Calculated properties

| Compound | Symmetry | Case | Theory | Remark | Result | measured |
|---|---|---|---|---|---|---|
| BaIr2Ru | No. 160 | - | HISS | - | density of states within about 0.2 eV of the Fermi level 0.689 states/eV per atom; mean Fermi velocity 4.236 10⁵ m/s | - |
| BaAu2SiTe3Se | No. 1 | uniaxial strain ∥ [100]: -1.6% | DFT-r2SCAN | - | lowest optical phonon at the zone centre (negative if imaginary) 21.81 cm⁻¹ | - |
| AgAlS2 | No. 156 | under biaxial strain of +1% in the (10-10) plane, other dimensions fixed | PET-OMAD-S (machine-learned potential) | without LO-TO splitting | top optical phonon 433 cm⁻¹ | - |
| PtSSe | C2/m | +2.4% biaxial strain in the (100) plane | optPBE-vdW | without LO-TO splitting | top optical phonon 302 cm⁻¹ | - |
| RaAlInTe4 | No. 23 | uniaxial strain ∥ [100]: +1.2% | DFT-HSE06 | - | lattice constant a 7.041 Å; lattice constant b 8.728 Å; lattice constant c 8.852 Å; density 5.362 g/cm³; mean distance to the nearest neighbour 2.818 Å; shortest distance from Ra to its first shell of neighbours 3.706 Å | - |
| Ti2NiPdGa2 | No. 187 | at a pressure of 12 GPa | MACE-MPA-0 (machine-learned potential) | - | volume 13.6 Å³ per atom | - |
| ordered InP0.4As0.6 | No. 8 | at a pressure of 6 GPa | MACE-MPA-0 (machine-learned potential) | - | lowest optical phonon at the zone centre (negative if imaginary) 47.49 cm⁻¹ | - |
| AgIn2PSe2 | No. 119 | - | DFT-PBEsol | - | energy of formation -0.31 eV per atom | - |
| Ca4PCl5 | No. 12 | - | DFT-r2SCAN | - | static permittivity 7.1 | - |
| CrNiIrPt | No. 47 | - | PET-OMat-S (machine-learned potential) | - | energy of formation -0.14 eV per atom | - |
| Y3Fe2Zn | P4/mmm | - | PET-OMat-S (machine-learned potential) | - | volume 20.4 Å³ per atom | - |
| BaHfN2 | No. 122 | - | DFT-PBEsol | - | elastic Debye temperature 252.9 K | - |
| Ba2Co3IrAs4 | C222 | - | DFT-PBEsol | doubtful: it relaxed to a cell whose proportions differ from the given one's by over 8% | energy of mixing from BaIr2As2 and BaCo2As2 in the I4/mmm structure 0.519 meV/atom; Poisson's ratio (Hill average) 0.277; longitudinal speed of sound in a polycrystal 4.215 km/s; transverse speed of sound in a polycrystal 2.342 km/s; elastic Debye temperature 289.7 K | BaCo1.5Ir0.5As2 (alloy, I4/mmm): Debye temperature 297 K (calorimetric, T^3 term of relaxation heat capacity) |
| Zn2PAt | No. 122 | - | DFT-PBEsol | - | volume 26.0 Å³ per atom | - |
| PtZnAg2 | P4mm | - | MACE-MPA-0 (machine-learned potential) | - | elastic constant C44 49.70 GPa; Poisson's ratio (Hill average) 0.349; longitudinal speed of sound in a polycrystal 3.493 km/s; transverse speed of sound in a polycrystal 1.683 km/s; elastic Debye temperature 221.8 K | - |
| ScAu4 | No. 87 | - | DFT-r2SCAN | - | density 15.62 g/cm³; mean distance to the nearest neighbour 2.886 Å; lattice constant a 6.611 Å; lattice constant c 4.053 Å; mean distance from the Sc site to its 12 nearest neighbours 2.918 Å | - |
| In2Ga4PAs5 | No. 25 | uniaxial strain ∥ [001]: -3.6% | DFT-HSE06 | - | longest distance from Ga to its first shell of neighbours 2.469 Å; mean transverse strain 1.209 % | - |
| CaZnGa2Al | No. 119 | +3% (001) biaxial strain | r2SCAN+SOC | doubtful | energy relative to the unstrained cell 14.24 meV/atom | - |
| coloradoite (HgTe) | - | uniaxial strain ∥ [111]: +2% | DFT-r2SCAN | without LO-TO splitting | top optical phonon 99 cm⁻¹ | HgTe (zinc blende, F-43m): highest zone-centre phonon 116 cm⁻¹ (film, 1.5 K, resonant Raman scattering) |
| CaIrSn | No. 129 | - | DFT-PBEsol | - | elastic constant C33 109.7 GPa; elastic constant C44 20.63 GPa; Poisson's ratio (Hill average) 0.286; longitudinal speed of sound in a polycrystal 3.744 km/s; transverse speed of sound in a polycrystal 2.050 km/s; elastic Debye temperature 241.0 K | - |
| CsZn4BiAs2 | P4/mmm | +2% uniaxial strain along [001] | DFT (LDA) | without LO-TO splitting | top optical phonon 217 cm⁻¹ | - |
| Ga3PSb2 | No. 25 | - | DFT-HSE06 | doubtful: it includes the strain energy of another functional's geometry | energy of formation -0.29 eV per atom | - |
| MgVO3 | No. 63 | uniaxial strain ∥ [001]: -1% | HISS | - | net moment 0.20 μB per atom | - |
| chalcopyrite ZnSnN2 | I-42d | at 2.5 GPa | DFT-r2SCAN | - | computed smallest direct gap 0.427 eV | - |